{"compound": "Cl2CuK", "space_group": "No. 166", "system": "+2% equibiaxial strain in (0001)", "method": "DFT-HSE06", "calculated lowest direct bandgap [eV]": 5.073}
{"compound": "B2NP", "space_group": "Pmc21", "method": "DFT (LDA)", "calculated lowest direct bandgap [eV]": 1.003}
{"compound": "Cd2AgGaTe4", "space_group": "I-42m", "system": "on the lattice of Mg2AgGaTe4", "method": "DFT-HSE06", "calculated lowest direct bandgap [eV]": 1.415}
{"compound": "Al2NP", "space_group": "No. 8", "system": "-1% [100] uniaxial strain", "method": "DFT-HSE06", "calculated lowest direct bandgap [eV]": 1.001}
{"compound": "CuI4Tl", "space_group": "No. 82", "method": "WC", "calculated lowest direct bandgap [eV]": 0.372}
{"compound": "delafossite AgInO2", "space_group": "No. 166", "system": "-1.6% equibiaxial strain in (11-20)", "method": "DFT-r2SCAN", "calculated lowest direct bandgap [eV]": 1.599, "expt.": "unstrained AgInO2 (3-layer polytype, R-3m): smallest direct gap = 3.0 eV (powder, diffuse reflectance)"}
{"compound": "In7As5Sb2", "space_group": "I-4m2", "method": "DFT-HSE06", "calculated lowest direct bandgap [eV]": 0.155}
{"compound": "O12WY6", "space_group": "No. 148", "method": "DD-RSH-CAM", "calculated lowest direct bandgap [eV]": 6.084}
{"compound": "CdPb4S5", "space_group": "No. 87", "method": "DFT-HSE06", "calculated lowest direct bandgap [eV]": 1.506, "reciprocal of the direction-averaged inverse hole effective mass [m_e]": 0.344}
{"compound": "scheelite-type YVO4", "space_group": "I41/a", "method": "DFT (LDA)", "calculated lowest direct bandgap [eV]": 2.731, "expt.": "YVO4 (I41/amd): band gap = 3.8 eV"}
{"compound": "Ga3InN4", "space_group": "No. 115", "method": "HSE12s", "calculated lowest direct bandgap [eV]": 2.188, "expt.": "Ga3InN4 (alloy, P63mc): band gap = 2.55 eV (film, 105 nm, 295 K, optical transmission)"}
{"compound": "GeSb2Sc2Te7", "space_group": "No. 164", "method": "PBEsol0", "calculated lowest direct bandgap [eV]": 1.194}